Simulation summary

With GGA-PBEsol, we obtain for a two-dimensional crystal of GeBiSbSe<sub>4</sub> a mean distance to the nearest neighbour of 2.775 Å, a height between the outermost atoms of 10.37 Å, a lattice constant a of 3.985 Å and a mean distance from the Se site to its first shell of neighbours of 2.886 Å.
With DFT-LDA, we obtain for monoclinic Ni<sub>2</sub>PdPtGe<sub>4</sub> (Pm) (shear strain of +4.5% between the [100] and [010] directions) a density of states within about 0.2 eV of the Fermi level of 0.352 states/eV per atom, an energy relative to the unstrained cell of 9.154 meV/atom and a shear stress of 4.572 GPa.
Calculations on tetragonal Sc<sub>2</sub>YLaO<sub>6</sub> (P4/mmm) with MACE-MPA-0 (machine-learned potential) (remark: without LO-TO splitting) yield a top optical phonon of 796 cm⁻¹.
Calculations on rhombohedral Cu<sub>2</sub>AgNi (R3m) (under uniaxial strain of -2% in the [0001] direction) with MACE-MPA-0 (machine-learned potential) yield an energy relative to the unstrained cell of 2.906 meV/atom and a uniaxial stress, positive in tension of -3.496 GPa.
With GGA-PBE, we obtain for orthorhombic Al<sub>9</sub>Fe<sub>4</sub>La<sub>16</sub> (Amm2) a lattice constant a of 10.87 Å, a lattice constant b of 15.66 Å and a lattice constant c of 9.048 Å.
With PET-OMat-S (machine-learned potential), we obtain for rhombohedral Sc<sub>5</sub>N<sub>3</sub>P<sub>2</sub> (R-3m) a lowest optical phonon at the zone centre (negative if imaginary) of 107.9 cm⁻¹.
Calculations on trigonal ZrHf<sub>2</sub>SSe<sub>5</sub> (P3m1) (+0.8% biaxial strain parallel to (0001)) with MACE-MPA-0+D3(BJ) (machine-learned potential) yield a volume of 24.1 Å³ per atom.
Calculations on CoV2O6 (C2/m) with GGA-PBEsol yield a volume of 12.4 Å³ per atom. Experiment gives CoV2O6 (C2) a volume of 11.12 Å³/atom (diffraction).
With PET-OMat-S (machine-learned potential), we obtain for monoclinic NiCo<sub>5</sub>Ru (Cm) (under uniaxial strain of +2.4% in the [010] direction) a volume of 11.4 Å³ per atom.
Calculations on CoAlF5 (Immm, no. 71) with GGA-PBEsol yield a density of 3.741 g/cm³, a mean distance to the nearest neighbour of 1.812 Å, a lattice constant a of 3.531 Å, a lattice constant b of 6.141 Å, a lattice constant c of 7.406 Å and a mean distance from the Co site to its 2 nearest neighbours of 1.910 Å.
Calculations on diamond-cubic Ge (Fd-3m) with DFT-LDA yield a shear modulus (Hill average) of 48.91 GPa, a Young's modulus (Hill average) of 119.8 GPa, an elastic constant C11 of 120.9 GPa, an elastic constant C12 of 48.40 GPa, an elastic constant C44 of 59.79 GPa and a Poisson's ratio (Hill average) of 0.225. In the lab, Ge (Fd-3m) shows a shear modulus of 54.8 GPa, a Young's modulus of 133 GPa (polycrystal, 298 K), a C11 of 129 GPa (diamond), a C12 of 48.3 GPa (single crystal, 298 K, adiabatic), a C44 of 67.1 GPa (diamond structure) and a Poisson's ratio of 0.273 (300 K).
Calculations on monoclinic AuCo<sub>2</sub>Li<sub>3</sub>O<sub>6</sub> (C2/m) with SevenNet-0 (machine-learned potential) (remark: doubtful: it relaxed to a cell whose proportions differ from the given one's by over 8%) yield a bulk modulus of 79 GPa.